Computed values

rhombohedral In₆WO₁₂ (R3̄, no. 148) (+5.4% shear deformation between [11̄00] and [0001]) was studied in DFT-PBEsol, where its calculated band gap equals 1.9 eV.
Within WC, cubic Sc₂RhCu (Fm3̄m, no. 225) is found to have a calculated band gap of 0.0 eV.
2H-CuAlO₂ (P6₃/mmc, no. 194) was studied in vdW-DF-C09, where its calculated band gap equals 2.0 eV.
Within hybrid DFT (HSE06), tetragonal KAlTe₂ (P4₂/m, no. 84) (-3% (001) biaxial strain) is found to have a calculated band gap of 2.6 eV.
Experimentally, unstrained TaB (Cmcm) has a band gap of 0 eV (a metal, no gap). Within hybrid DFT (HSE06), cubic TaB (Fm3̄m, no. 225) (at the lattice parameters of TaC) is found to have a calculated band gap of 0.0 eV.
In experiments on unstrained SiC (6H, P63mc), the band gap is 3.03 eV. Within DFT-PBEsol, 6H-SiC (P6₃mc, no. 186) (+0.75% shear deformation between [11̄00] and [112̄0]) is found to have a calculated band gap of 1.8 eV.
Experiment gives Ba2BiTaO6 (R-3) a band gap of 3.2 eV (film, 40 nm, optical absorption). Within GW (G₀W₀@PBE), Ba2BiTaO6 (R-3) is found to have a calculated band gap of 3.4 eV.
orthorhombic PbZn₃SeTe₃ (Amm2, no. 38) was studied in hybrid DFT (HSE06), where its calculated band gap equals 1.7 eV.
tetragonal CaPt₂ZnGa (P4/nmm, no. 129) was studied in hybrid DFT (HSE06), where its calculated band gap equals 0.0 eV.
hexagonal Ni₂In was studied in M06-SX, where its calculated band gap equals 0.0 eV.
Within LC-ωPBE, trigonal Ca₂PbO₃ (P3̄m1, no. 164) is found to have a calculated band gap of 7.6 eV.
Within DFT-PBEsol, tetragonal Ti₂NbSn (P4₂/mmc, no. 131) is found to have a calculated band gap of 0.0 eV.
orthorhombic SbB₂NAs₂ (Imm2, no. 44) (under an applied pressure of 2 GPa) was studied in r2SCAN+D3(BJ), where its calculated band gap equals 0.0 eV.
trigonal B₄P₂BiSb (P3m1, no. 156) was studied in hybrid DFT (HSE06) (remark: doubtful), where its calculated band gap equals 0.2 eV.
Within hybrid DFT (HSE06), MgTiAg4 (Cmmm) (+0.75% uniaxial strain along [100]) is found to have a calculated band gap of 0.0 eV.
Within hybrid DFT (HSE06), tetragonal CuAl₈ (I4/mmm, no. 139) (-1% (001) biaxial strain) is found to have a calculated band gap of 0.0 eV.
Within hybrid DFT (HSE06), B4NAsSb2 (Amm2) is found to have a calculated band gap of 0.0 eV.
triclinic C₁₅H₂₆O₃S (P1, no. 1) was studied in sX-LDA, where its calculated band gap equals 5.4 eV.
Within DFT (r2SCAN), tetragonal MnPb₂ (I4/mcm, no. 140) (remark: not the ground state) is found to have a calculated band gap of 0.0 eV.
Within AM05, orthorhombic NaCuSe (Cmme, no. 67) (+2% biaxial strain parallel to (001), zero out-of-plane strain) is found to have a calculated band gap of 1.6 eV.
orthorhombic Nd₂Co₂Al (Immm, no. 71) (under an applied pressure of 20 GPa) was studied in SOGGA, where its calculated band gap equals 0.0 eV.
Within hybrid DFT (HSE06), LaLi3Al2 (P6/mmm) (+1% uniaxial strain along [11-20]) is found to have a calculated band gap of 0.0 eV.
tetragonal MoS₃ (P4̄2₁m, no. 113) was studied in DFT (LDA), where its calculated band gap equals 0.0 eV.
rhombohedral MnAlSbS (R3m, no. 160) was studied in HSEsol (remark: not the ground state), where its calculated band gap equals 1.2 eV.